Calculations on La₂MgO₄ (space group No. 64) with hybrid DFT (HSE06) yield a calculated band gap of 4.89 eV.
With hybrid DFT (HSE06), we obtain for Mg4SnSe5 (space group R-3m) (+2.25% shear strain between [0001] and [11-20]) a calculated band gap of 1.36 eV.
Calculations on Al₆NiRh₃ (space group No. 38) with HISS yield a calculated band gap of 0.00 eV.
Calculations on KAgBa2Sb2 (space group P-6m2) with hybrid DFT (HSE06) yield a calculated band gap of 0.00 eV.
With HLE17, we obtain for MoReS4 (space group P-6m2) (at 1 GPa) a calculated band gap of 0.00 eV.
Calculations on Cu₂GeSSe₂ (space group No. 36) (applied [100]–[010] shear of +2.25%) with TASK yield a calculated band gap of 0.65 eV.
Calculations on Ga₃In₄As₆Sb (space group No. 160) with HISS+SOC (remark: doubtful: the gap is so narrow that the bands may be crossed or inverted) yield a calculated band gap of 0.14 eV.
With DFT (r2SCAN), we obtain for Mo₅Ti₃ (space group No. 123) a calculated band gap of 0.00 eV.
Calculations on ZnSiP₂ (zinc silicon phosphide) (space group No. 33) (under uniaxial strain of -0.75% in the [100] direction) with r2SCANh yield a calculated band gap of 2.20 eV. In experiments on unstrained ZnSiP2 (I-42d), the band gap is 2.14 eV (124 K, pseudodirect or indirect, weak, E perpendicular to c, possibly defect-related, absorption).
Calculations on Zn₃Hg₃Se₄Te₂ (space group No. 8) with DFT (PBEsol) yield a calculated band gap of 0.00 eV.
Calculations on NiAs-type barium monoxide (space group No. 194) (under biaxial strain of -1% in the (101̄0) plane) with hybrid DFT (HSE06) yield a calculated band gap of 3.82 eV. As measured, unstrained BaO (Fm-3m) has a band gap of 4.2 eV (single crystal).
With HSE06+D3(BJ), we obtain for 1T-zirconium ditelluride (space group No. 164) (under uniaxial strain of -0.8% in the [11̄00] direction) a calculated band gap of 0.00 eV.
Calculations on Ga₆As₃P₂Sb (space group No. 8) with r2SCAN+D3(BJ) yield a calculated band gap of 0.43 eV.
With DFT (r2SCAN), we obtain for AgCuPO₃ (space group No. 7) a calculated band gap of 1.04 eV.
With hybrid DFT (HSE06), we obtain for SbTaO4 (space group Cmc21) a calculated band gap of 3.41 eV. When SbTaO4 (phase not stated) is measured, the band gap is 3.7 eV (powder).
Calculations on Ga₃BN₃As (space group No. 8) (at 9 gigapascals) with hybrid DFT (HSE06) yield a calculated band gap of 0.00 eV.
Calculations on AgAuNiSn (space group P3m1) with DFT (r2SCAN) yield a calculated band gap of 0.00 eV.
With B1WC, we obtain for AlIn₄P₂Sb₃ (space group No. 44) a calculated band gap of 0.63 eV.
Calculations on In₂CdSiO₆ (space group No. 146) (+4.5% [0001] uniaxial strain, lateral dimensions fixed) with optB88-vdW yield a calculated band gap of 1.07 eV.
With DFT (r2SCAN), we obtain for chalcopyrite silver aluminium sulfide (applied [110]–[001] shear of +1.5%) a calculated band gap of 2.50 eV. Experiment gives AgAlS2 (I-42d) a band gap of 3.19 eV (the energy of the direct band-edge exciton, at 300 K, by thermoreflectance spectroscopy, on a single crystal).
Calculations on Ti₃Al (trititanium aluminide) (space group No. 194) ((112̄0) biaxial strain, ε∥ = +1%, ε⊥ = 0) with hybrid DFT (HSE06) yield a calculated band gap of 0.00 eV. Experimentally, unstrained Ti3Al (P63/mmc) has a band gap of 0 eV (metallic, no gap).
With r2SCAN+D3(BJ), we obtain for C6H8Al2O4 (space group P-1) (at 4.5 GPa) a calculated band gap of 2.80 eV.
With rev-vdW-DF2, we obtain for GaAlPBi (space group No. 31) a calculated band gap of 0.00 eV.
Calculations on PtLa₄O₈ (space group No. 65) with PBE0 yield a calculated band gap of 4.11 eV.